DFT results

Within r²SCAN, rhombohedral Ca2ZrNi9 (space group R-3m) is found to have a mean Bader charge on calcium atoms of 1.24 e, a mean Bader charge on zirconium atoms of 1.72 e and a mean Bader charge on nickel atoms of -0.47 e.
Within r²SCAN, orthorhombic SrRuO3 (space group Cmcm) is found to have a K0 of 168 GPa. In experiments on SrRuO3 (Pnma), the bulk modulus is 171.7 GPa (polycrystal, 97% dense, ultrasonic pulse-echo).
Within r2SCAN+rVV10, tetragonal AgGa2AsSe2 (space group I-4m2) is found to have a mh (∥ ab) of 0.60 m₀ and a hole mass parallel to the c-axis of 0.72 m₀.
Within r2SCAN shifted to the HSE06 gap, orthorhombic Cu2CoSiS4 (space group Pmn21) is found to have a calculated optical absorption onset relative to Eg of 0.10 eV, an optical absorption edge at 10 μm⁻¹ (direct transitions only) of 2.58 eV, a direct absorption coefficient at 589 nm of 0.00 per μm and an ideal solar cell efficiency for a 0.5 μm thick absorber with direct absorption only of 14.8 %.
tetragonal MgPt6Sb (space group P4/mmm) was studied in r²SCAN, where its real part of the dielectric function at 633 nm equals 16 and its imaginary part of the relative permittivity at 633 nm equals 40.
Within r²SCAN, Rb3BiV2O8 (space group P-3m1) is found to have an electron effective mass m* of 4.00 m₀.
rhombohedral RbAl(SeO3)(SeO4) (space group R-3m) was studied in r²SCAN, where its volume per atom equals 15 Å3/atom.
tetragonal YScPd2 (space group P4/mmm) was studied in r²SCAN, where its ρλ along the worst axis equals 8.90 ×10⁻¹⁶ Ω m².
Within r²SCAN, monoclinic Ba2Ce3O8 (space group C2/m) is found to have a volume per atom of 19 Å3/atom.
Within r²SCAN, orthorhombic BaAuSeF (space group Cmme) is found to have a Ba 5p orbital occupancy per atom of 6.0, a DOS-weighted average of E − E_VBM over occupied Ba 5p states of -12.77 eV, an Au 5d orbital occupancy per atom of 9.6, a DOS-weighted average of E − E_VBM over occupied Au 5d states of -3.45 eV, a Se 4p orbital occupancy per atom of 4.9 and a DOS-weighted average of E − E_VBM over occupied Se 4p states of -2.62 eV.
Within r2SCAN+SOC, Zr2ON2 (space group P1) is found to have a spin-orbit-induced spin splitting in the valence band of 11 meV and a spin-orbit-induced spin splitting in the conduction band of 0.00 meV.
Within r²SCAN, cubic Mg2CuAu (space group Fm-3m) is found to have a reflectance trough wavelength of 670 nm and a reflectivity at the dip wavelength of 72 %.
Within r²SCAN, Sc3Zr2Fe2 (space group C2/m) is found to have a Sc 3d orbital occupancy per atom of 1.9, an occupied Sc 3d band centre relative to EF of -1.28 eV, a Zr 4d orbital occupancy per atom of 3.2, an occupied Zr 4d band centre relative to EF of -1.52 eV, a Fe 3d orbital occupancy per atom of 6.9 and an occupied Fe 3d band centre relative to EF of -2.00 eV.
monoclinic GaSnBr5 (space group Cc) was studied in r2SCAN+rVV10, where its formation energy equals -0.8 eV per atom.
Within r²SCAN, tetragonal WRh3Al2 (space group P4/mmm) is found to have a shortest Rh–Al distance of 2.55 angstrom and a shortest W–Rh distance of 2.76 angstrom.
Within r²SCAN, monoclinic VFe2Pt2 (space group C2/m) is found to have a vanadium site moment of -1.79 μ_B, an iron site moment of 3.15 μ_B and a platinum site moment of 0.23 μ_B.